A15 Mo3Si (space group Pm-3n), Li substituting for Si, 1 in 8 by MACE-MPA-0 (machine-learned potential) -> ΔE_sub 2.2 eV
orthorhombic ordered W0.5Mo0.5S0.5Se1.5 (space group #26) by MACE-MPA-0+D3(BJ) (machine-learned potential) -> atomic volume 20 Å3/atom
(110)-oriented tetragonal Al2SiS surface (space group #122), 11.7 Å thick by SCAN+rVV10 (remark: doubtful: it includes the strain energy of another functional's geometry) -> surface energy γ 0.9 J m-2
Zr3Ir2NiZn2Ga (space group Cm), Sc substituting for Zr (site 1 of 2), 1 in 9 by TPSS (remark: doubtful: it includes the strain energy of another functional's geometry) -> ΔE_sub 0.0 eV
rhombohedral ordered Ga0.875Al0.125As0.875Sb0.125 (space group #160), neutral point defect V_Ga (site 7 of 7), supercell of 48 atoms by GGA-PBEsol (remark: doubtful) -> total magnetization of the cell 0.157 μB, maximum spin magnetic moment on a single atom 0.018 μB
hexagonal Ba-Au compound BaAu5 (space group #191) by optPBE-vdW -> near-Fermi-level density of states (DOS, window half-width ≈ 0.2 eV) 0.382 states/eV per atom
orthorhombic V-Au compound VAu3 (space group #59), point defect Nb_V, substituted fraction x = 1/8 by r²SCAN -> near-Fermi-level density of states (DOS, window half-width ≈ 0.4 eV) 0.622 states/eV per atom, spin polarization near EF 10.38 %, total magnetization of the cell 2.321 μB, maximum spin magnetic moment on a single atom 2.374 μB
trigonal NaLi2LaP2 (sodium lithium lanthanum phosphide) (space group #164) by HSE -> calculated VBM–CBM gap 1.2 eV
tetragonal BaPdAlSi2 (barium palladium aluminum silicide) (space group #119), (100)-oriented surface, 6.4 Å thick by DFT-LDA -> near-Fermi-level density of states (DOS, window half-width ≈ 0.2 eV) 0.570 states/eV per atom
Zr3Au (space group P4/mmm), Li substituting for Au, 1 in 8 by BEEF-vdW -> near-Fermi-level density of states (DOS, window half-width ≈ 0.4 eV) 0.889 states/eV per atom
tetragonal YbNi4As2 (ytterbium nickel arsenide) (space group #136), (001)-oriented surface, 9.2 Å thick by r²SCAN -> surface energy γ 1.7 J m-2
Ir5Pt (space group P4/mmm) by HSE (remark: doubtful: it includes the strain energy of another functional's geometry) -> formation energy from the elements 0.0 eV atom⁻¹
Sr2MgAu3Al4 (space group C222), Si substituting for Al (site 1 of 3), 1 in 12 by HSE -> ΔE_sub 0.5 eV
Sn4Ge3Si5 (space group Pmm2), neutral Ge vacancy (site 2 of 3), 24-atom cell by r²SCAN -> near-Fermi-level density of states (DOS, window half-width ≈ 0.4 eV) 0.204 states/eV per atom
monoclinic HfGeO4 (space group #15), point defect Rh_Ge, substituted fraction x = 1/4 by GW (G0W0@r²SCAN) -> calculated highest occupied to lowest unoccupied eigenvalue gap 1.724 eV
(0001)-oriented rhombohedral Ag-Cu compound AgCu8 surface (space group #148), 18.8 Å thick by HSE (remark: doubtful: it includes the strain energy of another functional's geometry) -> surface energy γ 1.3 J m-2
Zr2Ti2Cr3N7 (space group R3m) by optB88-vdW -> near-Fermi-level density of states (DOS, window half-width ≈ 0.4 eV) 0.382 states/eV per atom, spin polarization near EF 4.36 %, maximum spin magnetic moment on a single atom 2.456 μB
Sr5Ga9 (space group R-3m), K substituting for Sr (16-fold site), 1 in 10 by r²SCAN+SOC (remark: doubtful: it includes the strain energy of another functional's geometry) -> ΔE_sub 1.2 eV
tetragonal Rh5Ge7 (rhodium germanide) (space group #107), neutral point defect Ge_Rh (5-fold site), supercell of 36 atoms by MS0 -> near-Fermi-level density of states (DOS, window half-width ≈ 0.4 eV) 0.350 states/eV per atom
triclinic LaIn2ScO6 (lanthanum indium scandium oxide) (space group #1) by r²SCAN -> average electron effective mass 0.38 mₑ
tetragonal ordered Nb2W2.5Mo0.5 (space group #123) by HSE -> near-Fermi-level density of states (DOS, window half-width ≈ 0.2 eV) 0.442 states/eV per atom
Sc2ZrN2 (space group R-3m), (11-20) surface, 9.6 Å film by HSE -> near-Fermi-level density of states (DOS, window half-width ≈ 0.2 eV) 0.403 states/eV per atom
rhombohedral La2Rh3Ge (lanthanum rhodium germanide) (space group #166), neutral point defect B_i, supercell of 24 atoms by HSE -> near-Fermi-level density of states (DOS, window half-width ≈ 0.4 eV) 0.397 states/eV per atom
orthorhombic ordered CdSe0.125Te0.875 (space group #42), point defect Sb_Te (site 1 of 3), 7.14% Sb-doped by HSE -> calculated maximum bandgap in the neighbourhood of the Fermi energy 1.105 eV, calculated highest occupied to lowest unoccupied eigenvalue gap 0.000 eV
rhombohedral Hf4Ti3CN6 (space group #160), point defect Mo_Hf (site 4 of 4), 8.33% Mo-doped by SG4 -> near-Fermi-level density of states (DOS, window half-width ≈ 0.4 eV) 0.348 states/eV per atom
monoclinic KVS2O8 (space group #12), neutral point defect Cu_i, 36-atom cell, chemical potentials of the pure elements by r²SCAN+D3(BJ) (remark: doubtful: it includes the strain energy of another functional's geometry) -> ΔEf 1.9 eV
monoclinic Mn-Co-In compound MnCo4In3 (space group #12) by r²SCAN -> cell parameter a 7.473 Å, lattice constant b 4.316 Å, unit-cell edge length c 7.511 Å, mass density 9.225 g/cm^3, average nearest-neighbor distance ⟨dNN⟩ 2.598 Å, average distance between In and its 8 nearest neighbours 2.652 Å
tetragonal Hf-Ga-Al compound HfGa2Al3 (space group #115) by r²SCAN -> near-Fermi-level density of states (DOS, window half-width ≈ 0.4 eV) 0.348 states/eV per atom
bismuthinite (Bi2S3) (space group #62) by TPSS -> calculated VBM–CBM gap 1.5 eV; vs lab value: band gap = 1.3 eV (orthorhombic)
trigonal NbW3Mo2C3 (niobium tungsten molybdenum carbide) (space group #156), vanadium atom occupying a Nb lattice site, substituted fraction x = 1/4 by r²SCAN -> cell parameter a 3.059 Å, unit-cell edge length c 14.00 Å, average of the 3 shortest interatomic distances from the doping site 2.053 Å, volume change per atom -0.972 %
Ni-Cu compound NiCu, film with its surfaces parallel to the (001) planes, ~8 Å slab cut parallel to {10-11} of the hexagonal parent structure, with Pt occupying the outermost Cu sites by r²SCAN -> near-Fermi-level density of states (DOS, window half-width ≈ 0.2 eV) 0.956 states/eV per atom, spin polarization near EF -56.90 %, maximum spin magnetic moment on a single atom 0.766 μB
orthorhombic CrSeI (space group #59), 2D slab, 1L by HLE17 (remark: doubtful) -> vacuum work function 7.1 eV